{"formula": "W2SeTe3", "sg": "P3m1", "xc": "PBE+D3(BJ)", "volume [Å³ per atom]": 23}
{"formula": "InAl2As3", "sg": "P3m1", "xc": "DFT (PBE)", "hole mass (harmonic mean over directions) [m_e]": 0.165, "shear modulus (Hill average) [GPa]": 34.38, "Young's modulus (Hill average) [GPa]": 86.48, "elastic constant C11 [GPa]": 111.0, "elastic constant C12 [GPa]": 36.41}
{"formula": "marcasite-type ruthenium ditelluride", "case": "+1.2% uniaxial strain parallel to [100]", "xc": "PBE+rVV10L", "energy relative to the unstrained cell [meV/atom]": 1.282, "uniaxial stress, positive in tension [GPa]": 1.522}
{"formula": "PdCo₃GeSi₃", "sg": "No. 6", "xc": "DFT (PBE)", "calculated band gap [eV]": 0.0}
{"formula": "Na2SrV4O12", "sg": "P4/nbm", "case": "-3% uniaxial strain along [110]", "xc": "DFT (PBEsol)", "calculated smallest direct gap [eV]": 2.962}
{"formula": "Ag₃Au₅", "sg": "No. 139", "xc": "DFT (PBEsol)", "formation energy [eV per atom]": -0.1}
{"formula": "Bi2CSe", "sg": "Cm", "xc": "SevenNet-l3i5 (machine-learned potential)", "remark": "doubtful: this method may have relaxed the cell to another structure than the given one", "volume [Å³ per atom]": 22}
{"formula": "AuBi₄", "sg": "No. 68", "case": "using the AuSn₄ cell parameters", "xc": "DFT (PBEsol)", "mean distance to the nearest neighbour [Å]": 2.868, "mean distance from the Bi site to its 4 nearest neighbours [Å]": 2.950}
{"formula": "Y10FeIn3", "sg": "P63/mmc", "xc": "DFT (PBE)", "volume [Å³ per atom]": 28}
{"formula": "MoSSe", "sg": "No. 187", "case": "biaxial ε_∥ = -0.8%, (0001) plane", "xc": "GFN1-xTB (tight binding)", "remark": "doubtful: it relaxed to a cell whose proportions differ from the given one's by over 8%", "energy relative to the unstrained cell [meV/atom]": 1.299, "mean in-plane stress, positive in tension [GPa]": -1.397}
{"formula": "Lu₂CoZrO₆", "sg": "No. 225", "xc": "MACE-MPA-0 (machine-learned potential)", "lowest optical phonon at the zone centre (negative if imaginary) [cm⁻¹]": -343.3}
{"formula": "MnNiCl₂Br₂", "sg": "No. 12", "xc": "r²SCAN0", "calculated band gap [eV]": 4.5}
{"formula": "C54 TiSi2", "sg": "Fddd", "case": "-1.5% uniaxial strain along [001]", "xc": "r2SCAN meta-GGA", "calculated band gap [eV]": 0.0, "measured": "unstrained TiSi2 (Fddd): band gap 0 eV (a metal, no gap)"}
{"formula": "NbZr2O6", "sg": "I4/mmm", "xc": "DFT (PBE)", "density of states within about 0.2 eV of the Fermi level [states/eV per atom]": 0.540}
{"formula": "Ag₆ZnIn", "sg": "No. 123", "xc": "PET-MAD-S 1.6 (machine-learned potential)", "remark": "without LO-TO splitting", "highest zone-center phonon frequency [cm⁻¹]": 157}
{"formula": "potassium bismuth disulfide (KBiS₂)", "sg": "No. 74", "xc": "MACE-MPA-0+D3(BJ) (machine-learned potential)", "volume [Å³ per atom]": 26, "measured": "KBiS2 (R-3m): volume 27.18 Å³/atom (293 K, diffraction)"}
{"formula": "HfVSe₄", "sg": "No. 10", "case": "biaxial ε_∥ = -0.75%, (100) plane", "xc": "DFT (PBEsol)", "net magnetic moment [μB per atom]": 0.2}
{"formula": "Si3Ge2Sn", "sg": "Imm2", "xc": "PBE0", "calculated smallest direct gap [eV]": 1.609}
{"formula": "cadmium monosulfide (CdS)", "sg": "No. 186", "case": "under 12 GPa", "xc": "PET-OMat-S (machine-learned potential)", "volume [Å³ per atom]": 22, "measured": "CdS (F-43m) at ambient pressure: volume 24.81 Å³/atom (diffraction)"}
{"formula": "Na₂NiGeO₄", "sg": "No. 164", "xc": "DFT (PBEsol)", "calculated band gap [eV]": 0.0}
{"formula": "strontium gallium sulfide (SrGa₂S₄)", "sg": "No. 66", "case": "using the CaGa₂S₄ cell parameters", "xc": "DFT (PBEsol)", "mean distance to the nearest neighbour [Å]": 2.377, "mean distance from the Sr site to its 8 nearest neighbours [Å]": 2.995}
{"formula": "Sr₂NbSnO₆", "sg": "No. 123", "xc": "SevenNet-0 (machine-learned potential)", "remark": "without LO-TO splitting", "highest zone-center phonon frequency [cm⁻¹]": 617}
{"formula": "WSO₆", "sg": "No. 99", "xc": "PET-OMat-S (machine-learned potential)", "remark": "doubtful: it relaxed to a cell whose proportions differ from the given one's by over 8%; without LO-TO splitting", "highest zone-center phonon frequency [cm⁻¹]": 1246}
{"formula": "sodium metaphosphate (NaPO₃)", "sg": "No. 160", "xc": "rev-vdW-DF2", "calculated band gap [eV]": 2.7}